DFT results

rev-vdW-DF2 run on tetragonal Zr2AuGe2 [P4/mbm] finished: theoretical electronic band gap = 0.00 eV
hybrid DFT (HSE06) run on ScPdSi [Pnma] finished: theoretical electronic band gap = 0.00 eV [measured: band gap = 0 eV (a metal, no gap)]
hybrid DFT (HSE06) run on orthorhombic Ag3PSe4 [Pmn21] finished: theoretical electronic band gap = 1.46 eV
HSE12 run on orthorhombic Sr2Ni3 [Cmce], (110) slab, 4.5 Å film finished: theoretical electronic band gap = 0.00 eV
DFT-LDA run on tetragonal LaGa3Al [I4mm] finished: theoretical electronic band gap = 0.00 eV
DFT (r2SCAN) run on MgLaCu2 [P63/mmc], (10-10) surface, 4.0 Å film finished: theoretical electronic band gap = 0.00 eV
hybrid DFT (HSE06) run on SrInAlS4 [P4/nbm] finished: theoretical electronic band gap = 3.28 eV
HISS run on monoclinic MnIr2Ga4 [C2/m] finished: theoretical electronic band gap = 0.00 eV
DFT (PBEsol) run on monoclinic AgAl [P21/m] finished: theoretical electronic band gap = 0.00 eV
M06 run on BiSbGe2O7 [C2] finished: theoretical electronic band gap = 3.58 eV
r2SCAN+SOC run on rhombohedral LaYAsSb [R3m], (11-20) slab, 6.5 Å film (remark: doubtful: the gap is so narrow that the bands may be crossed or inverted) finished: theoretical electronic band gap = 0.12 eV
DFT (r2SCAN) run on hexagonal Hf6GaP2 [P-62m] finished: theoretical electronic band gap = 0.00 eV